Simulation summary

hybrid DFT (HSE06) run on Li4BeAs2 [R3m] finished: calculated min. direct gap = 1.96 eV
DFT (r2SCAN) run on URhPtGaSi [P4/nmm] finished: ρ = 11.98 g/cm^3, decomposition energy ΔE_d (compound minus competing phases) = -43 meV per atom, atomisation energy per atom = 5.76 eV per atom, N(E_F) = 0.58 per eV per atom
hybrid DFT (HSE06) run on calcium monotelluride [F-43m] finished: calculated band-gap energy = 3.87 eV [observed: CaTe (Fm-3m): optical gap 4.1 eV]
r2SCAN+rVV10 run on CuAu-ordered GaAlAs2 [P-4m2] finished: total magnetic moment per atom = 0.00 μ_B/atom
DFT (PBEsol) run on copper difluoride [I4_1/amd] finished: bandwidth W of the frontier d states = 3.07 eV, dominant hopping parameter t for the frontier d bands = 0.394 eV, dimensionality of the strong-hopping network = 2, frontier d-level spread = 1.00 eV
r2SCAN+D4 run on disilyl telluride [P-1] finished: total magnetic moment per atom = 0.00 μ_B/atom
r2SCAN+U run on AgMnF4 [P-1] finished: total magnetic moment per atom = 0.00 μ_B/atom
DFT (r2SCAN) run on CaAlTaO5 [C2/c] finished: average volume per atom = 12.6 A^3/atom [observed: CaAlTaO5 (P21/c): volume 12.47 Å³/atom (170 K, diffraction)]